{"compound": "Sc2VO4", "space_group": "P-1", "method": "r²SCAN", "largest atomic moment [μB]": 2.00, "magnetisation [T]": 0.00, "lead of parallel spins over the best other order [meV per magnetic atom]": -304}
{"compound": "Mg3NiO4", "space_group": "Pm-3m", "method": "r2SCAN+U+rVV10", "largest atomic moment [μB]": 1.64, "magnetisation [T]": 0.00, "lead of parallel spins over the best other order [meV per magnetic atom]": -141}
{"compound": "monoclinic CoPd5Te4", "space_group": "C2", "method": "r²SCAN", "largest atomic moment [μB]": 1.46, "magnetisation [T]": 0.00, "size of the spin polarisation at Fermi level [%]": 0.00, "lead of parallel spins over the best other order [meV per magnetic atom]": -4.2}
{"compound": "hexagonal NiRh3", "space_group": "P63/mmc", "method": "r²SCAN", "largest atomic moment [μB]": 1.07, "magnetisation [T]": 0.70, "size of the spin polarisation at Fermi level [%]": 26, "lead of parallel spins over the best other order [meV per magnetic atom]": 54}
{"compound": "orthorhombic Cu4GaTi3Ru4O24", "space_group": "Immm", "method": "r²SCAN", "largest atomic moment [μB]": 0.68, "magnetisation [T]": 0.00, "size of the spin polarisation at Fermi level [%]": 0.00, "lead of parallel spins over the best other order [meV per magnetic atom]": -10}
{"compound": "monoclinic TlSr16Hf7O32", "space_group": "P2/m", "method": "r²SCAN", "remark": "the magnetic order is undecided", "largest atomic moment [μB]": 0.23, "magnetisation [T]": 0.01, "size of the spin polarisation at Fermi level [%]": 99, "lead of parallel spins over the best other order [meV per magnetic atom]": 0.0}
{"compound": "orthorhombic UGeTe4", "space_group": "Cmc21", "method": "HSE06+D3", "largest atomic moment [μB]": 2.04, "magnetisation [T]": 0.00}
{"compound": "Mg3VO4", "space_group": "Pm-3m", "method": "r2SCAN+U", "largest atomic moment [μB]": 2.19, "magnetisation [T]": 0.00, "lead of parallel spins over the best other order [meV per magnetic atom]": -107}
{"compound": "monoclinic Y2MnIrO6", "space_group": "P21/c", "method": "HSE", "largest atomic moment [μB]": 3.28, "magnetisation [T]": 0.00, "lead of parallel spins over the best other order [meV per magnetic atom]": -4}
{"compound": "triclinic BaGd12Cu3O23F", "space_group": "P1", "method": "HSE", "remark": "the magnetic order is undecided", "largest atomic moment [μB]": 6.87, "magnetisation [T]": 0.00, "lead of parallel spins over the best other order [meV per magnetic atom]": -2}
{"compound": "triclinic Pd2Sc23Ga7O48", "space_group": "P1", "method": "HSE", "largest atomic moment [μB]": 1.31, "magnetisation [T]": 0.03}
{"compound": "monoclinic Fe2Cr2O9", "space_group": "C2/c", "method": "r2SCAN+U+rVV10", "largest atomic moment [μB]": 3.65, "magnetisation [T]": 0.00, "lead of parallel spins over the best other order [meV per magnetic atom]": -166}
{"compound": "tetragonal iron(II) tantalate (FeTa2O6)", "space_group": "P42/mnm", "experiment": "ordered moment 4.08 μB (for Fe)", "method": "r²SCAN", "largest atomic moment [μB]": 3.46, "magnetisation [T]": 0.00, "lead of parallel spins over the best other order [meV per magnetic atom]": -3}
{"compound": "tetragonal TiAu", "space_group": "P4/mmm", "experiment": "TiAu (Pmma): ordered moment 0.15 μB (for Ti, at 2 K, by neutron diffraction, on a polycrystal)", "method": "r²SCAN", "largest atomic moment [μB]": 0.80, "magnetisation [T]": 0.00, "size of the spin polarisation at Fermi level [%]": 0.00, "lead of parallel spins over the best other order [meV per magnetic atom]": -7.9}
{"compound": "Mn3Co2As5", "space_group": "R-3m", "method": "r²SCAN", "largest atomic moment [μB]": 3.88, "magnetisation [T]": 0.91, "size of the spin polarisation at Fermi level [%]": 59, "lead of parallel spins over the best other order [meV per magnetic atom]": 43}
{"compound": "tetragonal NaCaMg4Cr4Si5O20(AsO4)", "space_group": "I-4c2", "method": "r2SCAN+U", "largest atomic moment [μB]": 2.41, "magnetisation [T]": 0.00, "lead of parallel spins over the best other order [meV per magnetic atom]": -1}
{"compound": "tetragonal KFe4B4", "space_group": "P42/n", "method": "r²SCAN", "largest atomic moment [μB]": 1.86, "magnetisation [T]": 0.00, "size of the spin polarisation at Fermi level [%]": 0.00, "lead of parallel spins over the best other order [meV per magnetic atom]": -38}
{"compound": "triclinic Gd12Al17Si3O45N3", "space_group": "P1", "method": "r²SCAN", "remark": "the magnetic order is undecided", "largest atomic moment [μB]": 6.87, "magnetisation [T]": 0.00, "lead of parallel spins over the best other order [meV per magnetic atom]": -1}
{"compound": "monoclinic Co2ScAl3O8", "space_group": "P21", "method": "r2SCAN+U", "largest atomic moment [μB]": 2.56, "magnetisation [T]": 0.00, "lead of parallel spins over the best other order [meV per magnetic atom]": -16}
{"compound": "tetragonal NaSr3CrRu2ReO16", "space_group": "P-4m2", "method": "r²SCAN", "largest atomic moment [μB]": 0.79, "magnetisation [T]": 0.00, "lead of parallel spins over the best other order [meV per magnetic atom]": -3}
{"compound": "Ca3Mn2(CN2)5", "space_group": "C2/m", "method": "r2SCAN+rVV10", "largest atomic moment [μB]": 4.19, "magnetisation [T]": 0.00, "lead of parallel spins over the best other order [meV per magnetic atom]": -32}
{"compound": "triclinic Cu7Al2O10", "space_group": "P-1", "method": "r2SCAN+U+rVV10", "largest atomic moment [μB]": 0.66, "magnetisation [T]": 0.00, "lead of parallel spins over the best other order [meV per magnetic atom]": -31}
{"compound": "tetragonal Ta2VO6", "space_group": "P42/mnm", "method": "r2SCAN+rVV10", "largest atomic moment [μB]": 2.04, "magnetisation [T]": 0.00, "lead of parallel spins over the best other order [meV per magnetic atom]": -17}
{"compound": "monoclinic K8Ba8Nb7ReS32", "space_group": "Pm", "method": "r²SCAN", "remark": "the magnetic order is undecided", "largest atomic moment [μB]": 0.86, "magnetisation [T]": 0.01, "lead of parallel spins over the best other order [meV per magnetic atom]": 0.0}